formula, space group, case, method, remark, result, experimental value
cubic BTO, -, "-3% biaxial strain in the (111) plane, other dimensions held", PBEsol, -, "energy relative to the unstrained cell 34.87 meV/atom; mean in-plane stress, positive in tension -15.80 GPa", -
GaIn3Sb4, Amm2, +3.6% uniaxial strain along [010], PBEsol, -, longest distance from Sb to its first shell of neighbours 2.862 Å; mean transverse strain -1.009 %, -
tetragonal WSi2, I4/mmm, -, MACE-MPA-0 (machine-learned potential), -, volume 13.5 Å³ per atom, volume = 13.48 Å³/atom (diffraction)
AgTe2Se, "I4/mmm, no. 139", "-4.5% uniaxial strain along [001], other dimensions held", PBEsol, -, "density of states within about 0.2 eV of the Fermi level 0.465 states/eV per atom; mean Fermi velocity 7.505 10⁵ m/s; uniaxial stress, positive in tension -5.750 GPa", -
Mg4As2Se, "P-6m2, no. 187", -, PET-OMat-S (machine-learned potential), -, formation energy -0.61 eV per atom, -
Cd2HgSTe2, "P3m1, no. 156", -, PBE, -, shear modulus (Hill average) 13.03 GPa; Young's modulus (Hill average) 35.08 GPa; elastic constant C11 58.55 GPa; elastic constant C12 29.15 GPa; elastic constant C13 25.40 GPa; elastic constant C33 65.20 GPa, -
InGaAs2, "R-3m, no. 166", "+1.6% biaxial strain in the (0001) plane, other dimensions held", PBE+D4, -, calculated band gap 0.00 eV, "unstrained Ga0.5In0.5As (alloy, F-43m): band gap = 0.81 eV"
ZrMoTe4, P2/m, -, LDA, -, calculated band gap 0.00 eV, -
tungsten dioxide, "R3m, no. 160", -, HSE06@PBE, -, calculated band gap 1.83 eV, -
Li2InPb, "Fm-3m, no. 225", +3% biaxial strain in the (001) plane, r2SCAN, -, density 6.616 g/cm³; mean distance to the nearest neighbour 3.016 Å, -
GaAl6BP8, "P-42m, no. 111", -, PBE, -, density 2.601 g/cm³; mean distance to the nearest neighbour 2.269 Å; lattice constant a 5.389 Å; lattice constant c 10.78 Å; mean distance from the P site to its first shell of neighbours 2.306 Å, -
Mg2SnGeO6, R3, -2% biaxial strain in the (11-20) plane, PBE, -, lattice constant c 13.53 Å; density 5.357 g/cm³; mean distance to the nearest neighbour 1.956 Å; shortest distance from O to its first shell of neighbours 1.879 Å; longest distance from O to its first shell of neighbours 2.186 Å; strain normal to the (11-20) plane 1.406 %, -
NbSiC2, "P3m1, no. 156", -, PBEsol, -, volume 12.1 Å³ per atom, -
GeSi3, "Fmm2, no. 42", +2% biaxial strain in the (100) plane, PBE, -, lattice constant a 3.882 Å; lattice constant b 9.723 Å; lattice constant c 9.841 Å; density 2.805 g/cm³; mean distance to the nearest neighbour 2.403 Å; shortest distance from Ge to its first shell of neighbours 2.427 Å, -
α-quartz silicon dioxide, "P3_221, no. 154", "+3% uniaxial strain along [0001], other dimensions held", PBE, -, lowest optical phonon at the zone centre (negative if imaginary) 102.0 cm⁻¹; mean electronic relative permittivity 2.384; long-wavelength refractive index (mean over directions) 1.544; birefringence (extraordinary less ordinary index) 0.018, "unstrained SiO2 (quartz (amethyst), P3121): size of the birefringence = 0.009 (single crystal); unstrained SiO2 (α-quartz, P3121): electronic permittivity = 2.4, refractive index = 1.5442 (at 589.2 nm)"
TeSiO4, "Cmmm, no. 65", on the lattice of TeGeO4, PBEsol, doubtful, calculated smallest direct gap 1.137 eV, -
AlInGa4P4As2, "Cm, no. 8", -, PBE+D4, -, mean electron effective mass 0.10 electron masses, -
PdPt2Ni2, "Imm2, no. 44", -, PET-OMat-S (machine-learned potential), -, shear modulus (Hill average) 60.51 GPa; Young's modulus (Hill average) 165.3 GPa; Poisson's ratio (Hill average) 0.365; longitudinal speed of sound in a polycrystal 4.396 km/s; transverse speed of sound in a polycrystal 2.024 km/s; elastic Debye temperature 283.0 K, -
Ca2AsF, "P-3m1, no. 164", -, PBE, -, volume 24.2 Å³ per atom, -
KCdSb, P4/nmm, -, PBEsol, -, lattice constant a 4.766 Å; lattice constant c 8.221 Å; density 4.860 g/cm³; mean distance to the nearest neighbour 3.145 Å, "a = 4.778, c = 8.277 Å (tetragonal, powder XRD)"
Fe2CoPt2Ru3, "Pmm2, no. 25", -, PBE, -, density of states within about 0.2 eV of the Fermi level 1.166 states/eV per atom; spin polarisation near the Fermi level 3.61 %; largest spin moment on one atom 2.692 μB, -
CdZn3S4, "P3m1, no. 156", +0.8% uniaxial strain along [0001], GLLB-SC, -, calculated band gap 2.77 eV, "Cd0.25Zn0.75S (alloy, P63mc): band gap = 3.2 eV (film, optical absorption)"
ScTiH4, "R-3m, no. 166", -, PBEsol, -, density of states within about 0.2 eV of the Fermi level 0.330 states/eV per atom, -
manganese bromide, "C2/m, no. 12", -, LDA, -, largest spin moment on one atom 4.332 μB, "MnBr2 (CdI2 type, P-3m1): ordered moment = 5 μB (for Mn)"
La2TiInO6, "R-3, no. 148", -, LDA, -, largest spin moment on one atom 0.585 μB, -
Mn2Bi3Sb3O14, "R-3m, no. 166", -, PBE+U, -, largest spin moment on one atom 4.630 μB, -
Pb4S3Se, "P2/c, no. 13", -, RPBE, doubtful, hole mass (harmonic mean over directions) 0.139 m_e, -
Ti2Ir3Pt3B2, P4mm, -, PBEsol, -, density of states within about 0.2 eV of the Fermi level 0.505 states/eV per atom, -
WMo2N3, "P-3m1, no. 164", -, r2SCAN, -, lattice constant a 2.849 Å; lattice constant c 17.16 Å; density 11.51 g/cm³; mean distance to the nearest neighbour 2.172 Å; shortest distance from W to its first shell of neighbours 2.169 Å; longest distance from W to its first shell of neighbours 2.175 Å, -
CaPbTe2, "P4/mmm, no. 123", +1.6% biaxial strain in the (001) plane, optB88-vdW, -, "hole mass (harmonic mean over directions) 0.187 m_e; energy relative to the unstrained cell 5.358 meV/atom; mean in-plane stress, positive in tension 1.491 GPa", -
EuSrNF, R3m, -, PBEsol, doubtful, density of states within about 0.2 eV of the Fermi level 0.644 states/eV per atom; spin polarisation near the Fermi level 85.54 %, -
IrCoGe2, "P2_1, no. 4", -, LDA, -, calculated band gap 0.00 eV, -